Cu4 Pt1 (No. 166), +1.5% equibiaxial strain in (0001)
functional: r²SCAN
out-of-plane strain normal to (0001): -1.234 %

Pd2Ni2GeSi3 (Pm), +4.5% shear strain between [010] and [100]
functional: LDA
mean density of states in a window of roughly ±0.2 eV centred on E<sub>F</sub>: 0.300 states/eV per atom

Mo2SSe3, sheet, +3% uniaxial strain along a shortest lattice vector
functional: HSE06@PBE
remark: doubtful
ionization energy: 5.43 eV

rhombohedral LaCuO<sub>3</sub>
functional: r²SCAN+D4
mean density of states in a window of roughly ±0.2 eV centred on E<sub>F</sub>: 0.258 states/eV per atom

Al1 Fe2 Mn1 (No. 139), under 6 GPa pressure
functional: GGA-PBEsol
magnetization M: 0.00 μ_B/atom
experimental value: Al1 Fe2 Mn1 (Fm-3m) at ambient pressure: saturation moment per atom = 0.3425 μB (2 K, spontaneous magnetization)

cubic pyrochlore Pb<sub>2</sub>Ta<sub>2</sub>O<sub>7</sub>, under 3 GPa pressure
functional: AM05
remark: doubtful
direction-averaged hole mass m<sub>h</sub> (harmonic mean): 1.877 m0

Sr2RuSnO6 (C2/m), +4.5% shear strain between [010] and [001]
functional: LDA
theoretical energy band gap: 0.00 eV

ordered Ba<sub>0.5</sub>Sr<sub>0.5</sub>ZrO<sub>3</sub> (No. 25), -0.75% equibiaxial strain in (001)
functional: HSEsol
theoretical energy band gap: 4.76 eV